r²SCAN predicts that BaAl3Sn (I4mm) has a net spin moment of 0.00 μB per atom.
r²SCAN gives the (310) surface of Hf4NbN4 (I4/m) an E_vac − E_F of 2.72 eV.
an optimally tuned hybrid with spin-orbit coupling predicts that tetragonal AgInS₂ has a calculated energy band gap of 1.77 eV. In the lab, it shows a band gap of 1.87 eV (300 K).
r2SCAN+rVV10 predicts that BiAuMo₂O₈ (C2/m, monoclinic) has a net spin moment of 0.00 μB per atom.
r²SCAN predicts that Ta₃Mo₄ (I4/mmm, tetragonal) has a mass density of 13.33 g/cm^3, a decomposition energy (negative if stable) of 0 meV per atom, an E_coh per atom of 6.83 eV per atom and an electronic density of states at the Fermi level N(E_F) of 0.47 per eV per atom.
r²SCAN predicts that alpha-PbO2-type GeO₂ has a B_0 of 263 GPa. Measurements on it find a bulk modulus of 256 GPa (powder, diamond-anvil X-ray diffraction).
r²SCAN predicts that the (201) surface of V6NiSi (Pm-3) has an E_vac − E_F of 4.29 eV.
rev-vdW-DF2 predicts that BiScTe3 (P2/m) has a mass density of 6.52 g/cm^3 and a decomposition energy (negative if stable) of 42 meV per atom.
r²SCAN predicts that MgSc2S4 (Fd-3m) has a net spin moment of 0.00 μB per atom.
r²SCAN gives the Ta₃B₂ (201) surface (P4/mbm, tetragonal) a γ_surf of 3.26 J m-2.
r²SCAN gives Hf₃As (C2/c, monoclinic) an E_form of -0.72 eV per atom.
r²SCAN predicts that Ta2Pd9Ag (I4/mmm) has an E_form of -0.37 eV per atom.
r2SCAN+rVV10 predicts that AgCdInS₃ (C222, orthorhombic) has a calculated energy band gap of 0.83 eV.
r²SCAN gives K₄ZnAs₂ (R3̄m, rhombohedral) a net spin moment of 0.00 μB per atom.
r²SCAN predicts that the HfZrAg₂Ga₂ (101̄2) surface (P6̄m2, hexagonal) has a γ_surf of 1.50 J m-2.
HSE06 predicts that PrLuO₃ perovskite (remark: 4f levels left out) has a calculated smallest direct gap of 6.17 eV.